1. OsSBr7 (space group Cm): r2SCAN+rVV10 mass density 4.75 g cm⁻³, cohesive energy per atom 2.57 eV/atom
2. TcCl3 (space group P-62m): r2SCAN+rVV10 V/N 23 Å³/atom; vs lab value: TcCl3 (C2/m): volume 21.35 Å³/atom (100 K, diffraction)